Computed values

- Ga2 In1 N6 Sc3 [P3m1, #156]: LDA (remark: doubtful: it includes the strain energy of another functional's geometry) ΔH_f -1.24 eV per atom
- rhombohedral barium titanate [R3m, #160]: GW (G0W0@PBE) calculated electronic band gap 3.80 eV; vs measured: BaTiO3 (P4mm): band gap = 3.3 eV
- Ir3 La1 Si2 [P6/mmm, #191], using the LaIr3Ge2 cell parameters: optB88-vdW electronic density of states near the Fermi level (within about 0.2 eV) 0.400 states/eV per atom
- cubic CsHgCl3: PBE volume 31.5 Å³ per atom; vs measured: volume = 32.20 Å³/atom (diffraction)